* δ-TiH2 (Fm-3m): GGA-PBE density 3.83 g/cm³, energy above competing phases 2 meV/atom, cohesive energy 3.77 eV/atom, states at Fermi level 0.70 per eV per atom; vs experiment: density = 3.752 g/cm³ (fcc); TiH2 (phase not stated): cohesive energy = 3.59 eV per atom
* Sr2GdInTe4 (I4/mmm): r²SCAN net magnetic moment 0.00 μB/atom
* CaRuB2 (Pnma): r²SCAN formation energy -0.34 eV/atom
* Ba1 O3 Re1 (P6₃/mmc, No. 194): r²SCAN volume 13.9 Å³/atom
* B1 Cu3 S3 (C222₁, No. 20): HSE formation energy -0.28 eV/atom
* Ge3 K1 Nb1 O9 (P6̄c2, No. 188), compare: mixture: LDA volume in LDA 14.84 Å³ per atom, formation energy in LDA -2.241 eV per atom
* Ga1 Ge5 Mn6 Nd1 (Amm2, No. 38): r²SCAN formation energy -0.27 eV/atom
* LiTlPdF6 (R-3): r²SCAN calculated least direct gap 1.76 eV
* Cd1 Cu1 Zr8 (P4/mmm, No. 123): r²SCAN+rVV10 density 7.02 g/cm³, energy above competing phases 27 meV/atom, cohesive energy 5.38 eV/atom, states at Fermi level 0.86 per eV per atom
* Cl2 Cr1 Cs1 I1 (Cmcm, No. 63): r²SCAN+rVV10 largest atomic moment 3.37 μB, magnetisation 0.00 T, lead of parallel spins over the best other order -60 meV per magnetic atom
* Al2 Mg1 Se4 (P3m1, No. 156): r²SCAN volume 23.5 Å³/atom
* Ca2 Co4 Ga1 Si3 (P4mm, No. 99): r²SCAN bulk modulus 111 GPa
* S3 Sn1 Tl2 (Cmcm, No. 63): GGA-PBE volume 29.6 Å³/atom; vs experiment: S3 Sn1 Tl2 (C2/m): volume = 27.15 Å³/atom (diffraction)
* Ag1 I2 Na1 (R3̄m, No. 166): r²SCAN formation energy -0.86 eV/atom
* Cs1 Fe1 Na1 O3 (C2/c, No. 15): r²SCAN+U largest atomic moment 3.12 μB, magnetisation 0.00 T, lead of parallel spins over the best other order -39 meV per magnetic atom
* Ag1 Br5 Na4 (R3̄m, No. 166): r²SCAN+rVV10 density 3.96 g/cm³, energy above competing phases 6 meV/atom